DFT results

Within DFT (r2SCAN), LiFeP (space group P4/nmm, tetragonal) is found to have a magnetic moment of 0.00 μB per atom.
Bi2Ga4O9 (space group P21212) (temperature: 900, bands: hse06, carriers: electrons, doping: 19) was studied in strained cells' stresses (r2SCAN), where its longitudinal modulus, as AMSET was given it equals 178 GPa.
Cu3InTe4 (space group P-4m2, tetragonal) (temperature: 300) was studied in Boltzmann equation in the hybrid HSE06, where its mean width of the phonons, as a share of their frequency, at 300 K by the Boltzmann equation in HSE06 equals 2.02 % and its share of the lattice thermal conductivity that is tunnelling between modes at 300 K by the Boltzmann equation in HSE06 equals 2.02 %.
Cu2InAlS4 (space group I-4, tetragonal) was studied in r2SCANh, where its magnetic moment equals 0.00 μB per atom.
Na3Cu2FeO6 (space group C2/m) (temperature: 300) was studied in Boltzmann equation in the hybrid HSE06, where its mean width of the phonons, as a share of their frequency, in HSE06 at 300 K equals 4.8 % and its share of the lattice thermal conductivity that is tunnelling between modes at 300 K by the Boltzmann equation in HSE06 equals 11.79 %.
Within r2SCAN+rVV10, CaCdF4 (space group I4_1/amd, tetragonal) is found to have an electrons' distance to the next band at their edge of 3.33 eV, a holes' least distance to the next band, among the states near their edge of 0.00 eV, a hole mass in the lightest direction of 2.85 mₑ, a hole mass in the heaviest direction of 8.01 mₑ, a distance from the holes' edge to the other spin's of 0.00 eV and a holes' distance to the next band at their edge of 0.26 eV.
chrysoberyl-type BeCr2O4 was studied in Boltzmann equation in r2SCAN+U (remark: without scattering by spins), where its ratio of the best direction's lattice thermal conductivity to the worst's at 300 K by the Boltzmann equation in r2SCAN+U equals 1.31, its lattice thermal conductivity in its worst direction at 300 K by the Boltzmann equation in r2SCAN+U equals 40.55 W/(m K) and its mean lattice thermal conductivity at 300 K by the Boltzmann equation in r2SCAN+U equals 47.72 W/(m K).
AgIn3As2Te2 (space group P-4m2, tetragonal) (start: HSE06) was studied in G0W0@HSE06, where its least direct gap by G0W0 from HSE06 equals 0.65 eV and its excess of the least direct gap over the band gap by G0W0 from HSE06 equals 0.00 eV.
Within DFT (r2SCAN), Y3As2Te (space group P-3m1, trigonal) is found to have a volume of 26.2 Å³ per atom.
Within DFT (r2SCAN), Tb(SH)S (space group P2_1/m, monoclinic) is found to have a bulk modulus of 56 GPa.
Within r2SCAN+rVV10, MgZnTeS (space group R3m, rhombohedral) is found to have a lattice thermal conductivity along a at 300 K by the Boltzmann equation in r2SCAN of 17.44 W/(m K), a lattice thermal conductivity along b at 300 K by the Boltzmann equation in r2SCAN of 17.44 W/(m K), a lattice thermal conductivity along c at 300 K by the Boltzmann equation in r2SCAN of 11.46 W/(m K), a free path beyond which half of the heat is carried at 300 K by the Boltzmann equation in r2SCAN of 86.5 nm, a mean lattice thermal conductivity with one isotope of each element at 300 K by the Boltzmann equation in r2SCAN of 16.27 W/(m K) and a share of the heat-carrying phonons' scattering that is by four-phonon collisions at 300 K by the Boltzmann equation in r2SCAN of 15.0 %.
FeCo5Ga4 (space group P4/mmm, tetragonal) was studied in r2SCAN+DMFT at 600 K with a fixed double counting, paramagnetic, with an assumed rate for phonons, where its resistivity at 600 K by DMFT equals 114 μΩ cm and its paramagnet's Seebeck coefficient at 600 K by DMFT equals -20 μV/K.
ordered MgTe0.25Se0.75 (space group Pmn2_1, orthorhombic) was studied in r2SCAN+rVV10, where its magnetic moment equals 0.00 μB per atom.
ordered MgSe0.75S0.25 (space group R3m, rhombohedral) was studied in Boltzmann equation in r2SCAN, where its share of the lattice thermal conductivity that is tunnelling between modes at 300 K by the Boltzmann equation in r2SCAN equals 0.97 %, its ratio of the best direction's lattice thermal conductivity to the worst's at 300 K by the Boltzmann equation in r2SCAN equals 1.47, its lattice thermal conductivity in its worst direction at 300 K by the Boltzmann equation in r2SCAN equals 12.90 W/(m K), its mean width of the phonons, as a share of their frequency, at 300 K by the Boltzmann equation in r2SCAN equals 0.72 % and its mean lattice thermal conductivity in r2SCAN at 300 K equals 16.95 W/(m K).
NiAsO3 (space group P1, triclinic) was studied in Boltzmann equation in r2SCAN+U (remark: without scattering by spins), where its ratio of the best direction's lattice thermal conductivity to the worst's at 300 K by the Boltzmann equation in r2SCAN+U equals 2.26, its lattice thermal conductivity in its worst direction at 300 K by the Boltzmann equation in r2SCAN+U equals 4.02 W/(m K) and its mean lattice thermal conductivity in r2SCAN+U at 300 K equals 6.56 W/(m K).
Hf4C3N (space group R-3m, rhombohedral) was studied in the Boltzmann equation for a metal (r2SCAN, scaled by Ziman's formula, with PBEsol's spin-orbit correction), where its phonon-limited resistivity at 77 K by Ziman's formula in r2SCAN, with any correction for spin-orbit coupling equals 1.19 μΩ cm.
Zr5Si2Sb2 (space group Cmce, orthorhombic) was studied in DFT (r2SCAN), where its spin polarisation of the current, negative for the minority spin equals 0.00 %, its lowest plasma frequency of any direction equals 1.75 eV, its highest plasma frequency of any direction equals 2.11 eV, its resistivity times mean free path equals 36.2 10⁻¹⁶ Ω m², its resistivity times mean free path, along the best axis equals 31.3 10⁻¹⁶ Ω m² and its resistivity times mean free path, along the worst axis equals 48.8 10⁻¹⁶ Ω m².
Ga7BN8 (space group Cm) was studied in DFT (r2SCAN), where its hydrostatic piezoelectric coefficient equals 0.1 pC/N, its largest piezoelectric shear coefficient equals 3.2 pC/N and its largest coupling of a shear thickness vibration equals 1.6 %.
Y3MgN (space group Pm-3m, cubic) was studied in DFT (r2SCAN), where its root-mean-square Fermi velocity equals 2.03 10⁵ m/s, its plasma frequency along a equals 1.82 eV, its plasma frequency along b equals 1.82 eV and its plasma frequency along c equals 1.82 eV.
Within r2SCAN+U, Cu3Ti4O12 (space group Immm, orthorhombic) is found to have a bulk modulus of 225 GPa.
Heusler LiNi2Ge (space group Fm-3m, cubic) was studied in DFT (r2SCAN), where its plasma energy in r2SCAN equals 6.51 eV, its resistivity at 300 K of a square wire 8 nm wide in r2SCAN equals 20.5 μΩ cm, its phonon-limited resistivity at 77 K by Ziman's formula in r2SCAN equals 1.59 μΩ cm, its Drude lifetime of the electrons at 300 K in r2SCAN equals 12.2 fs, its rise of the phonon-limited resistivity with temperature at 300 K in r2SCAN equals 0.362 % per K and its ratio of the highest to the lowest resistivity by direction equals 1.00.
β-Ge3N4 (space group P63/m) was studied in DD-RSH-CAM with spin-orbit coupling, where its calculated band gap equals 4.42 eV.
Within Meep, on PBEsol, W2Fe3P (space group P6_3/mmc, hexagonal) (gap: HSE06, wavelength: 365, period: 100, width: 30, height: 150) is found to have a wire grid's extinction ratio at 365 nm of 41.1 dB and a wire grid's transmittance at 365 nm of 64 %.
Within r2SCAN+rVV10, orthorhombic Bi2S3 is found to have a shear modulus of 19 GPa and a Young's modulus of 49 GPa. When Bi2S3 (Pnma) is measured, the Young's modulus is 41.5 GPa.
Ga2AlTe3 (space group C2/m, monoclinic) was studied in r2SCAN+rVV10, where its density equals 4.92 g/cm³, its energy above competing phases equals 0 meV/atom and its cohesive energy equals 3.32 eV/atom.
C15 CaNi2 (space group Fd-3m) was studied in r2SCAN, quasi-harmonic to first order, where its mean linear thermal expansion at 300 K by r2SCAN equals 14.79 10⁻⁶/K, its mean linear thermal expansion from 300 to 1000 K by r2SCAN equals 15.4 10⁻⁶/K, its mean Grüneisen parameter at 300 K by r2SCAN equals 1.63 and its thermal pressure coefficient at 300 K by r2SCAN equals 4.30 MPa/K.
Within r2SCAN+rVV10, AgCd2InSe4 (space group I-42m, tetragonal) is found to have an electrons' distance to the next band at their edge of 2.35 eV, a holes' least distance to the next band, among the states near their edge of 0.03 eV, a hole mass in the lightest direction of 0.53 mₑ, a hole mass in the heaviest direction of 0.80 mₑ, a distance from the holes' edge to the other spin's of 0.00 eV and a holes' distance to the next band at their edge of 0.11 eV.
Mn3NiP2 (space group P-62m) was studied in DFT (r2SCAN) (remark: the magnetic order is undecided), where its magnetic moment equals 0.76 μB per atom.
Within hybrid DFT (HSE06), MgCdSeS (space group P3m1, trigonal) is found to have a calculated band gap of 2.39 eV.
MnAl2O4 spinel (space group Fd-3m) was studied in r2SCAN+U, where its shear modulus equals 84 GPa and its Young's modulus equals 222 GPa. In experiments on MnAl2O4 (Fd-3m), the shear modulus is 88.7 GPa (single crystal, Brillouin scattering).
Within DFT (r2SCAN), Na2ZrS3 (space group C2/m) is found to have a formation energy of -1.73 eV per atom.
Within r2SCAN+rVV10, Hf3Ni3Sb4 (space group I-43d) is found to have a bulk modulus of 139 GPa.